## rhombohedral Al1 In1 Mg1 O4 (R3m), pressure: 6 GPa
PET-OMat-S (machine-learned potential) results
volume: 11 Å³/atom

## monoclinic Mn1 O5 Pb1 Sn1 (C2/m)
PBE+U results
volume: 16 Å³/atom

## orthorhombic O2 Si1 (Cmcm), under biaxial strain of +1% in the (100) plane
PET-OMAD-S (machine-learned potential) results
volume: 19 Å³/atom
expt.: unstrained O2 Si1 (P3221): volume 12.56 Å³/atom (diffraction)

## Zn3S2Se (P3m1), +1% biaxial strain in the (0001) plane
Stillinger-Weber (force field) results
volume: 21 Å³/atom

## Fe4CoPd (Pm)
DFT-PBEsol results
volume: 12 Å³/atom

## ideal beta-cristobalite GeO₂ (Fd3̄m)
MACE-MPA-0 (machine-learned potential) results
volume: 21 Å³/atom
expt.: GeO2 (P42/mnm): volume 9.23 Å³/atom (diffraction)

## tetragonal ordered InAs₀.₅Sb₀.₅ (P4̄m2), under biaxial strain of +1% in the (001) plane
DFT-PBEsol results
volume: 32 Å³/atom

## tetragonal Ag1 Al2 Co1 (P4/mmm), under biaxial strain of -1.2% in the (001) plane
DFT-PBEsol results
volume: 14 Å³/atom

## cubic ordered Ba₀.₇₅Sr₀.₂₅O (Pm3̄m)
DFT-PBE results
volume: 21 Å³/atom

## ScV2N2Br (P-6m2)
DFT-PBEsol results
volume: 13 Å³/atom

## tetragonal O8 Pb1 Si1 Zr2 (I4̄)
DFT-PBE results
volume: 11 Å³/atom

## monoclinic ordered In₀.₅GaAl₀.₅O₃ (Cm)
SevenNet-0 (machine-learned potential) results
volume: 11 Å³/atom

## monoclinic Hf2 N7 Zr5 (C2/m), under biaxial strain of +1.2% in the (010) plane
DFT-PBEsol results
volume: 12 Å³/atom

## monoclinic Na₂H₃CO₄F (P2₁/m)
DFT-PBEsol results
volume: 10 Å³/atom

## rhombohedral Al2 O3 (R3m), under biaxial strain of -0.75% in the (0001) plane
DFT (r2SCAN) results
volume: 9 Å³/atom
expt.: unstrained Al2 O3 (R-3c): volume 8.47 Å³/atom (diffraction)

## tetragonal ordered Hf₀.₅Zr₀.₂₅Ti₀.₂₅O₂ (I4̄2m)
DFT-PBE results
volume: 11 Å³/atom

## CdCl2-type NiCl₂ (R3̄m), pressure: 4.5 GPa
PET-OMat-S+D3(BJ) (machine-learned potential) results
volume: 17 Å³/atom
expt.: NiCl2 (R-3m) at ambient pressure: volume 20.31 Å³/atom (diffraction)

## tetragonal O6 Sn1 Sr2 Ti1 (I4/m), under biaxial strain of -1.2% in the (001) plane
rigid-ion Morse (force field) results
volume: 13 Å³/atom

## orthorhombic ordered Ga₀.₇₅Al₀.₂₅As (Pmm2)
CHGNet 0.3.0 (machine-learned potential) results
volume: 24 Å³/atom

## monoclinic C2 Hf1 Ta1 (P2/m), +2.4% strain applied along the [100] axis
DFT-PBE results
volume: 12 Å³/atom

## Ti2PdPt (Pmm2)
EAM (force field) results
volume: 16 Å³/atom

## orthorhombic Mo1 Nb1 Se8 W2 (Pmm2), under biaxial strain of +0.75% in the (010) plane
GFN1-xTB (tight binding) results
volume: 19 Å³/atom

## α-Al
DFT (LDA) results
volume: 16 Å³/atom
expt.: volume 16.41 Å³/atom (diffraction)

## orthorhombic Ga2 In1 P3 (C222)
DFT (r2SCAN) results
volume: 22 Å³/atom